Calculated properties

| compound | symmetry | system | theory | remark | result | observed |
|---|---|---|---|---|---|---|
| SiGe | R$\bar{3}$m | (11$\bar{2}$0) biaxial strain, ε = -0.5% | MACE-MPA-0 (machine-learned potential) | without LO-TO splitting | top zone-centre optical mode 408 cm⁻¹ | Si0.5Ge0.5 (diamond-type random alloy, Fd-3m): highest zone-centre phonon = 490 cm⁻¹ (film, 300 K, Raman scattering) |
| lanthanum gallate (LaGaO$_{3}$) | Imma | (010) biaxial strain, ε = +0.75% | r2SCAN+D4 | - | atomic volume 11.8 Å3/atom | unstrained LaGaO3 (Pnma): volume = 11.78 Å³/atom (diffraction) |
| Zr$_{2}$SrBaO$_{6}$ | I$\bar{4}$2m | - | MACE-MPA-0 (machine-learned potential) | - | enthalpy of formation -3.38 eV per atom | - |
| hexagonal close-packed cadmium | - | - | DFT (PBE) | - | mass per unit volume 8.180 g/cm^3; avg. NN distance r$_{NN}$ 3.068 Å; a-axis length 3.068 Å; c 5.597 Å; average of the 12 shortest interatomic distances from the Cd site 3.190 Å | density = 8.65 g/cm³ (hexagonal, 298 K), a = 2.979, c = 5.618 Å (HCP) |
| zinc-blende SnGe | - | - | DFT (PBE) | - | atomic volume 30.0 Å3/atom | - |
| TiZr$_{2}$Hf$_{2}$N$_{5}$ | I4mm | sheared by +2.4% between the [001] and [110] axes | DFT-LDA | - | DOS near E$_{F}$ (about ±0.2 eV) 0.353 states/eV per atom; ΔE vs. the undeformed cell 2.447 meV atom⁻¹; shear stress 3.062 GPa | - |
| Mo2SSeTe2 | P3m1 | - | rev-vdW-DF2 | - | atomic volume 22.2 Å3/atom | - |
| BiAgPI | R3m | - | r2SCAN meta-GGA | - | atomic volume 27.4 Å3/atom | - |
| phosphorus tribromide (PBr$_{3}$) | P6$_{3}$ | (0001) biaxial strain, ε = -0.5% | r2SCAN+D3(BJ) | - | a-axis length 6.615 Å; c 7.018 Å; mass per unit volume 3.380 g/cm^3; avg. NN distance r$_{NN}$ 2.237 Å; shortest Br–neighbor distance in the first coordination shell 2.237 Å; distance from bromine to the furthest atom in its first coordination sphere 2.237 Å | unstrained PBr3 (Pnma): density = 3.47 g/cm³ (from unit cell) |
| VTaC$_{2}$ | R$\bar{3}$m | - | DFT (PBEsol) | - | atomic volume 9.9 Å3/atom | - |
| Ti$_{2}$MnCdO$_{6}$ | R3 | biaxially strained by +1.5% in the (0001) plane, cell otherwise fixed | LDA+U | - | calculated E$_{gap}$ 2.50 eV | - |
| Pb$_{2}$Au$_{4}$P$_{3}$Sb | Cm | +2% axial strain along [100] at fixed cross-section | DFT (PBE) | - | DOS near E$_{F}$ (about ±0.2 eV) 0.342 states/eV per atom | - |
| PbMg2N2 | P-3m1, #164 | - | PET-OMat-S (machine-learned potential) | - | lowest optical phonon frequency at Γ (imaginary shown as negative) 57.62 cm⁻¹ | - |
| CdIn2Se2Te2 | C2 | - | DFT (PBE) | - | enthalpy of formation -0.48 eV per atom | - |
| FeCdO$_{2}$ | P4/mmm | - | DFT (PBEsol) | - | a-axis length 3.827 Å; mass per unit volume 7.253 g/cm^3; avg. NN distance r$_{NN}$ 2.053 Å | - |
| hexagonal close-packed rhenium | - | - | r2SCAN meta-GGA | - | DOS near E$_{F}$ (about ±0.2 eV) 0.742 states/eV per atom; Hill shear modulus 182.4 GPa; Young's modulus E in the Hill approximation 473.4 GPa; elastic stiffness constant C$_{11}$ 649.1 GPa; elastic stiffness constant C$_{12}$ 294.3 GPa; elastic stiffness constant C$_{13}$ 229.3 GPa | shear modulus = 179 GPa (hcp, 298 K), Young's modulus = 466 GPa (hcp), C11 = 616 GPa (hcp), C12 = 275.3 GPa (hexagonal, single crystal, 298 K), C13 = 205.57 GPa (hcp, single crystal, 298 K, adiabatic) |
| VNbTaN$_{3}$ | P$\bar{6}$ | (11$\bar{2}$0) biaxial strain, ε = +3% | DFT (PBEsol) | - | DOS near E$_{F}$ (about ±0.2 eV) 0.216 states/eV per atom; ΔE vs. the undeformed cell 32.13 meV atom⁻¹; avg. in-plane stress (+ = tension) 15.75 GPa | - |
| Ge2BiGaTe5 | P3m1 | P3m1 order with 10% unlike pairs | rev-vdW-DF2 | - | enthalpy of formation -0.13 eV per atom | - |
| AlGa$_{2}$InS$_{6}$ | Cm | - | DFT (PBE) | - | mass per unit volume 3.769 g/cm^3; avg. NN distance r$_{NN}$ 2.343 Å; a-axis length 16.02 Å; cell parameter along the b axis 3.721 Å; c 7.154 Å; β (conventional cell) 101.9 degrees | - |
| Ga$_{2}$SbCl | P$\bar{6}$m2 | at a pressure of 2 GPa | rev-vdW-DF2 | - | a-axis length 3.525 Å; c 18.81 Å; mass per unit volume 4.867 g/cm^3; avg. NN distance r$_{NN}$ 2.607 Å; shortest Cl–neighbor distance in the first coordination shell 2.633 Å; distance from chlorine to the furthest atom in its first coordination sphere 2.633 Å | - |
| SnCd$_{2}$GeAs$_{4}$ | I$\bar{4}$ | - | WC | - | calculated E$_{gap}$ 0.00 eV | - |
| SnTiBa$_{2}$O$_{6}$ | P4/mmm | at a pressure of 2.5 GPa | DFT-LDA | - | calculated minimum vertical band gap 2.099 eV | - |
| nickel disilicide (NiSi$_{2}$) | Fm$\bar{3}$m | biaxially strained by -2.4% in the (110) plane, cell otherwise fixed | DFT-LDA | doubtful | avg. in-plane stress (+ = tension) -10.52 GPa | - |
| TlI | - | sheet | DFT (PBE) | - | harmonic mean of the directional hole effective masses 0.344 mₑ | - |